Computed values

* Bi2Se2Te (Immm), (100) surface, 6.4 Å film: HSE12s calculated band gap 0.00 eV; vs observed: bulk Bi2Se2Te (alloy, R-3m): band gap 0.25 eV (ARPES at 10-80 K)
* trigonal Al3 Ni1 Pt1(11$\bar{2}$0) (P3m1), 8.2 Å thin film: WC calculated band gap 0.00 eV